DFT results

With DFT (LDA), we obtain for Ni (space group Fm-3m) an elastic constant C12 of 210.8 GPa, an elastic constant C44 of 159.6 GPa, a largest spin moment on one atom of 0.635 μB, a Poisson's ratio (Hill average) of 0.306, a longitudinal speed of sound in a polycrystal of 6.502 km/s and a transverse speed of sound in a polycrystal of 3.438 km/s. Measurements on Ni (Fm-3m) find a C12 of 147.3 GPa (single crystal, 293 K, adiabatic), a C44 of 124.7 GPa (fcc), an ordered moment of 0.62 μB (for Ni, neutron scattering), a Poisson's ratio of 0.31 (293 K), a longitudinal speed of sound of 5850 m/s, or 5.85 km/s and a transverse speed of sound of 3078 m/s (293 K, unmagnetized, hard). Calculations on Co (space group #225) with DFT-r2SCAN yield an elastic constant C12 of 175.4 GPa, an elastic constant C44 of 168.3 GPa, a largest spin moment on one atom of 1.892 μB, a Poisson's ratio (Hill average) of 0.282, a longitudinal speed of sound in a polycrystal of 6.297 km/s and a transverse speed of sound in a polycrystal of 3.470 km/s. As measured, it has a C12 of 160 GPa (298 K), a C44 of 92 GPa (298 K) and a Poisson's ratio of 0.337 (β (fcc), 298 K). As measured, Co (cubic close-packed (fcc), nanocrystalline, Fm-3m) has an ordered moment of 1.8 μB (film, 21.6 nm, for Co, 300 K, SQUID magnetometry). As measured, Co (hcp, P63/mmc) has a longitudinal speed of sound of 5798 m/s (polycrystal) and a transverse speed of sound of 3037 m/s, or 3.037 km/s (polycrystal). With DFT (LDA), we obtain for Fe (space group #229) an elastic constant C12 of 195.7 GPa, an elastic constant C44 of 150.9 GPa and a largest spin moment on one atom of 1.926 μB. In experiments on it, the C12 is 135.44 GPa (α, single crystal, 300 K, adiabatic), the C44 is 118 GPa (cubic, single crystal, 298 K, adiabatic) and the ordered moment is 2.2 μB (for Fe, polarized neutron diffraction). With DFT-PBEsol, we obtain for fcc Cu (remark: doubtful) an elastic constant C12 of 145.5 GPa, a Poisson's ratio (Hill average) of 0.341 and a longitudinal speed of sound in a polycrystal of 5.121 km/s. When it is measured, the C12 is 121.4 GPa (fcc), the Poisson's ratio is 0.35 (fcc, 293 K) and the longitudinal speed of sound is 4.759 km/s (293 K). With DFT (LDA), we obtain for VCr2Sn (space group #225) (remark: doubtful) an elastic constant C12 of 132.0 GPa, an elastic constant C44 of 86.82 GPa, a largest spin moment on one atom of 2.076 μB, a Poisson's ratio (Hill average) of 0.304, a longitudinal speed of sound in a polycrystal of 5.954 km/s and a transverse speed of sound in a polycrystal of 3.161 km/s. With DFT-PBE, we obtain for PrN (space group #225) an elastic constant C12 of 69.45 GPa, an elastic constant C44 of 66.92 GPa, a largest spin moment on one atom of 1.763 μB, a Poisson's ratio (Hill average) of 0.255, a longitudinal speed of sound in a polycrystal of 5.172 km/s and a transverse speed of sound in a polycrystal of 2.967 km/s. With DFT-PBEsol, we obtain for CoNiCu (space group #107) an elastic constant C12 of 84.06 GPa, an elastic constant C13 of 168.5 GPa, an elastic constant C33 of 270.3 GPa, an elastic constant C44 of 131.1 GPa, a largest spin moment on one atom of 1.628 μB and a Drude plasma energy (mean over directions) of 6.110 eV. With DFT-PBE, we obtain for CoCu (space group #187) an elastic constant C12 of 150.3 GPa, an elastic constant C13 of 85.71 GPa, an elastic constant C33 of 279.5 GPa, an elastic constant C44 of 45.05 GPa, a largest spin moment on one atom of 1.608 μB and a Drude plasma energy (mean over directions) of 6.379 eV.